Simulation summary

[BEEF-vdW] tetragonal zirconium telluride Zr3Te2 in I4/mmm, tetragonal: DOS near E_F (about ±0.4 eV) = 0.717 states/eV per atom
[N12] tetragonal Nb4TaMo3 intermetallic in P4/mmm, tetragonal: cell volume per atom = 16.7 Å^3/atom
[PBEsol+D3(BJ)] Si3P4 in Fd-3m: enthalpy of formation = -0.07 eV per atom
[PBEsol+D3(BJ)] zinc-blende HgSe in F-43m: cell volume per atom = 28.2 Å^3/atom; vs experimental value: volume = 27.98 Å³/atom (diffraction)
[vdW-DF-cx] trigonal strontium cadmium fluoride SrCd2F6 in P-31m, trigonal: cell volume per atom = 16.2 Å^3/atom
[vdW-DF-cx] tetragonal Ba2Sr2As2O in I4/mmm, tetragonal: computed direct band gap = 0.647 eV
[HISS] Ba2N2Br in C2/c: cell volume per atom = 24.8 Å^3/atom
[HSE12s] tetragonal lanthanum ruthenium cobalt boride LaRuCoB2 in I-4m2, tetragonal: lowest ω_opt(Γ) (< 0 if imaginary) = 100.7 cm^-1